DFT results

At the r2SCAN+U level, Fe5B2N2F10 [P2_1] shows an atomic volume of 11.8 A^3/atom.

At the PBEsol level, TaAlSi [Cmcm] shows a formation energy per atom of -0.39 eV per atom.

At the r²SCAN level, CaYTe2 [P-3m1] shows an rms electron velocity at the Fermi level of 6.31 10⁵ m/s, an a-axis plasma frequency of 3.88 eV, an ω_p (E ∥ b) of 3.88 eV and a ħω_p,c of 0.64 eV.

At the r2SCAN+rVV10 level, a (210)-oriented PbBiTeI3 surface [P-4m2] shows a γ_surf of 0.25 J/m².

According to optB86b-vdW, PbRe2O8 [P-3m1] has an atomic volume of 17.1 A^3/atom. In the lab, PbRe2O8 (P31m) shows a volume of 15.33 Å³/atom (diffraction).

According to r2SCAN+rVV10, Pd4Cu3H3 [R3] has a net magnetization of 0.00 Bohr magnetons per atom.

At the r²SCAN level, CsCl-type ScRu shows a formation energy per atom of -0.56 eV per atom. In experiments on ScRu (Pm-3m), the formation enthalpy is -89 kJ/mol (give or take 0.023, by direct synthesis calorimetry).

At the r²SCAN level, MgC2 [P4_2/mnm] shows a B_0 of 83 GPa.

At the r²SCAN level, ilmenite-type LiNbO3 shows a formation energy per atom of -2.77 eV per atom. In experiments on LiNbO3 (hexagonal, R3c), the formation enthalpy is -1365.2 kJ/mol (298 K).

At the r2SCAN+U level, Cu3TiTa3O11 [R-3c] shows a net magnetization of 0.00 Bohr magnetons per atom.

At the r²SCAN level, LiAu2Tl [Pmma] shows a formation energy per atom of -0.23 eV per atom.

At the r2SCAN+rVV10 level, CdZn2I6 [Pc] shows a B_0 of 9 GPa.

At the r2SCAN+U level, WMoO6 [P1] shows a formation energy per atom of -2.05 eV per atom.

At the r2SCAN, at 300 K with vibrations level, CaPt3O6 [Immm] shows a mean atomic volume at T = 300 K (r²SCAN, lattice vibrations included) of 11.70 A^3/atom.

At the r²SCAN level, CsB2PO6 [Pna2_1] shows an atomic volume of 14.5 A^3/atom.

At the r2SCAN+U level, a (120)-oriented FeCrO3 surface [Pna2_1] shows an IP of 5.52 eV.

At the r2SCAN+rVV10 level, Sr3LaP3 [R3c] shows a mass per unit volume of 4.24 g/cc, a decomposition energy (negative if stable) of -36 meV per atom and an E_coh per atom of 4.42 eV per atom.

According to r²SCAN, a (0001)-oriented Sc3B3N surface [P-3m1] has an electron work function of 4.59 eV.

At the r²SCAN level, MgNb2O4 [Pbcn] shows a net magnetization of 0.00 Bohr magnetons per atom.

According to r2SCAN with independent particles and HSE06's gap, where absorption reaches 1 per μm, NaB3Se5 [Pna2_1] (gap: HSE06, wavelength: 589, thickness: 500) (remark: by direct transitions alone, 0.10 eV above the indirect gap) has an optical absorption edge taken at α = 1 μm⁻¹ of 3.30 eV.

According to rev-vdW-DF2, Ga5Sb2 [R-3m] has a net magnetization of 0.00 Bohr magnetons per atom.

According to r2SCANh, LiNbO2F2 [P21] has an atomic volume of 11.3 A^3/atom.

According to r²SCAN, GaP [Pnnm] has a mass per unit volume of 4.06 g/cc, a decomposition energy (negative if stable) of 41 meV per atom and an E_coh per atom of 3.60 eV per atom. In experiments on GaP (F-43m), the cohesive energy is 3.7 eV per atom. In experiments on GaP (cubic, F-43m), the density is 4.138 g/cm³ (300 K).

At the r²SCAN level, YBi3Ge3Se9S3 [R3c] shows an atomic volume of 25.5 A^3/atom.